We ran r²SCAN on LaIrB (space group P213) and found that its formation energy from the elements is -0.63 eV per atom.
We ran r2SCAN+rVV10 on trigonal Pb$_{2}$SrSe$_{3}$ (space group P$\bar{3}$m1, #164) and found that its formation energy from the elements is -1.23 eV per atom.
When hexagonal PbCdYb (space group P$\bar{6}$2m, #189) is calculated with r²SCAN, the formation energy from the elements is -0.47 eV per atom.
We ran r²SCAN on orthorhombic PdLa (space group Cmcm, #63) and found that its formation energy from the elements is -0.84 eV per atom. In experiments on it, the formation enthalpy is -150 kJ/mol (298 K, high temperature calorimetry).
When tetragonal Tl$_{2}$LiCs$_{2}$Cl$_{5}$ (space group I$\bar{4}$m2, #119) is calculated with r2SCAN+rVV10, the formation energy from the elements is -1.82 eV per atom.
We ran r²SCAN on Sr5Sn3 (space group I4/mcm) and found that its formation energy from the elements is -0.76 eV per atom.
We ran r2SCAN+rVV10 on cubic Li$_{3}$OCl (space group Pm$\bar{3}$m, #221) and found that its formation energy from the elements is -2.03 eV per atom.
We ran r2SCAN+D4 on CuHgSeCl (space group Pmc21) and found that its formation energy from the elements is -0.46 eV per atom.
We ran r2SCAN+rVV10 on tetragonal RuMgY$_{2}$Cl (space group P4/nmm, #129) and found that its formation energy from the elements is -0.86 eV per atom.
When LiZrPt2 (space group Fm-3m) is calculated with r²SCAN, the formation energy from the elements is -0.95 eV per atom.
When trigonal Zn$_{2}$P$_{2}$Se$_{6}$ (space group P$\bar{3}$1m, #162) is calculated with r2SCAN+rVV10, the formation energy from the elements is -0.38 eV per atom.
We ran r²SCAN on Ca2ReH6 (space group Fm-3m) and found that its formation energy from the elements is -0.47 eV per atom.
We ran r²SCAN on cubic PtMg (space group Pm$\bar{3}$m, #221) and found that its formation energy from the elements is -0.88 eV per atom. When PtMg (P213) is measured, the formation enthalpy is -157 kJ/mol (give or take 0.022, at 298 K, by solution calorimetry).
We ran HSE06 on theta-Al$_{2}$O$_{3}$ and found that its formation energy from the elements is -3.13 eV per atom. Measurements on Al2O3 (phase not stated) find a formation enthalpy of -1676 kJ/mol (298.15 K).
We ran r2SCAN+rVV10 on triclinic RhPtSBr$_{5}$ (space group P$\bar{1}$, #2) and found that its formation energy from the elements is -0.46 eV per atom.
We ran GGA-PBEsol on tetragonal ZnPt$_{2}$Li (space group P4/mmm, #123) and found that its formation energy from the elements is -0.54 eV per atom.